r2SCAN+U run on tetragonal Rb₅Ni₂Pd₃F₁₅ (space group P4/mmm) finished: maximum atomic magnetic moment μ_max = 1.73 μB, volume magnetization μ0M = 0.00 T
HSEsol run on orthorhombic NaCuHfS₃ (space group Cmcm) finished: formation energy from the elements = -1.38 eV per atom
evGW0 run on β-NaFeO2-type magnesium silicon nitride finished: theoretical band gap Eg = 6.48 eV; vs observed: band gap = 5.6 eV (wurtzite-type superstructure, orthorhombic, powder, X-ray absorption and emission spectroscopy)
DFT (r2SCAN) run on rhombohedral Ba₂LaTaO₆ (space group R3̄) finished: crystallographic density Dx = 7.08 g cm⁻³, E_compound − E_competing phases = -31 meV atom⁻¹, atomisation energy per atom = 6.68 eV per atom